Computed values

Zr4AlPb (No. 187); SevenNet-0 (machine-learned potential); mean atomic volume: 22.2 Å³/atom
Ag2ReTcO8 (No. 82), neutral Ag monovacancy (site 1 of 2), 24 atoms per supercell, pure elements as reference; r²SCAN; E_form: 1.92 eV
alpha-Ga2O3 (No. 167); MACE-MPA-0 (machine-learned potential); mean atomic volume: 10.0 Å³/atom; vs observed: Ga2O3 (C2/m): volume 10.44 Å³/atom (273 K, diffraction)
NaAg3I4 (No. 215); RPBE; me*: 0.27 mₑ
BaZnF4(110) surface (No. 36), thickness t = 4.0 Å; PBEsol; mean nearest-neighbor separation: 2.040 angstrom; film thickness (nucleus to nucleus): 3.310 angstrom; closest atom–atom distance: 1.900 angstrom
MnBi2Te4 (No. 166); LDA (VWN); maximum site-projected spin moment: 4.236 μ_B; vs observed: ordered moment 4.04 μB (for Mn, 10 K, neutron powder diffraction)
AlCu, (11-20)-oriented film, approximately 8 Å thick, with In on the outermost Al sites; PBEsol; mean nearest-neighbor separation: 2.506 angstrom; height difference Δz between the highest and lowest atoms: 7.812 angstrom; distance from a substituent to the closest unsubstituted atom of the slab: 2.646 angstrom
NbMoRu2 (No. 123), Zr dopant on a Nb site, 1 out of 8; PBEsol; ΔE_sub: -0.33 eV